## alumotantite (TaAlO4)
Boltzmann equation in r2SCAN results
proportion of κL due to wave-like phonon tunnelling at room temperature (Boltzmann equation, r2SCAN): 5.53 %
lattice thermal conductivity anisotropy ratio κ_max/κ_min at room temperature (BTE, r2SCAN): 2.04
minimum principal component of κph(300 K) from the BTE at the r²SCAN level: 6.89 W/(m K)
r2SCAN average phonon linewidth-to-frequency ratio at room temperature: 1.2 %
κl,avg at room temperature (r²SCAN): 11.2 W/(m K)
measured: TaAlO4 (C2/m): thermal conductivity 3.9 W/(m K) (polycrystal, 94.5% dense, 298 K, laser flash with DSC heat capacity)

## Li4Ni3Ti5O16 (Cm)
HSE06, on the structure from r2SCAN+U, of the electrons alone, at long wavelengths results
birefringence magnitude: 0.272
refractive index: 2.242

## (0001)-oriented Nb2Ba4O9 surface (P-3c1, No. 165)
r²SCAN results
surface energy per unit area: 0.24 J/m2

## SnHf3O8 (P1, No. 1)
r²SCAN results
electronic part of the relative permittivity (εel): 4.46
min. optical phonon freq. (Γ point): 103 cm-1
ω_max(Γ) with LO–TO splitting: 781 cm-1
average frequency ω_avg of the polar lattice vibrations: 223 cm-1

## Ta2LaLi2O7 (I4/mmm, No. 139)
r²SCAN results
net magnetization: 0.00 μB/atom

## YGa3 (P63/mmc)
r²SCAN results
volume: 19.2 Å^3/atom

## double perovskite WNiBa2O6, temperature: 300
Boltzmann equation in r2SCAN+U results
mean relative phonon linewidth at room temperature (BTE, r2SCAN+U): 1.37 %
off-diagonal share of the phonon thermal conductivity at room temperature in an r2SCAN+U BTE calculation: 4.61 %

## AlZnSbTe (R3m, No. 160)
HSE results
κ_lat (a axis, 300 K, HSE06 BTE): 16.05 W/(m K)
bb component of the lattice thermal conductivity tensor at room temperature (BTE with HSE06 force constants): 16.05 W/(m K)
phonon thermal conductivity along c at room temperature from Boltzmann transport calculations with the HSE06 hybrid functional: 14.23 W/(m K)
phonon mean free path at 50% cumulative lattice thermal conductivity at room temperature (BTE, HSE06): 93.5 nm
HSE06-BTE average κ_lat at room temperature with no isotope scattering: 16.05 W/(m K)
Γ_4ph/Γ_total of heat-carrying modes (300 K, BTE, HSE06): 15.0 %

## BiGa2As (I-42d, No. 122)
r2SCAN+rVV10 results
phonon MFP at 50% of cumulative κL at room temperature from the Boltzmann transport equation with r2SCAN: 310.2 nm
proportion of heat-carrying phonon scattering due to four-phonon interactions in an r2SCAN BTE calculation at room temperature: 9.9 %

## ULu2O6 (P2/c, No. 13), temperature: 300
Boltzmann equation in r2SCAN results
direction-averaged lattice contribution to the thermal conductivity at room temperature from Boltzmann transport theory at the r2SCAN level: 4.10 W/(m K)
minimum principal component of κph(300 K) from the BTE at the r²SCAN level: 3.58 W/(m K)
lattice thermal conductivity anisotropy ratio κ_max/κ_min at room temperature (BTE, r2SCAN): 1.36
mean relative spectral width of the phonon modes at room temperature from Boltzmann transport theory at the r²SCAN level: 3.83 %

## Hf3CAs (Cmcm, No. 63)
r²SCAN results
r2SCAN electron-phonon resistivity at room temperature in the lowest-resistivity direction: 20.16 micro-ohm cm

## perovskite ZrBaS3 (Pnma, No. 62)
r2SCAN+rVV10 results
bulk modulus: 79 GPa

## Ga2MgS4 (R-3m, No. 166)
HSE results
computed E_gap: 2.29 eV

## LiY12Co6 (Im-3)
r²SCAN results
computed E_gap: 0.00 eV

## Ag2MgSiSe4 (Pc), temperature: 300
r²SCAN results
maximum directional lattice thermal conductivity at room temperature from the Boltzmann transport equation with r2SCAN: 0.46 W/(m K)
κL (avg., isotopically pure, 300 K, r2SCAN-BTE): 0.44 W/(m K)
proportion of heat-carrying phonon scattering due to four-phonon interactions in an r2SCAN BTE calculation at room temperature: 31.1 %
phonon MFP at 50% of cumulative κL at room temperature from the Boltzmann transport equation with r2SCAN: 15.9 nm
κL along a at room temperature (BTE, r2SCAN): 0.44 W/(m K)
lattice thermal cond. κ_latt ∥ b (T = 300 K, r2SCAN, Boltzmann eq.): 0.40 W/(m K)

## La3Sb2S (Fddd, No. 70)
r2SCAN+rVV10, with independent particles results
film extinction coefficient at 248 nm: 1.67
film RI at 248 nm: 2.22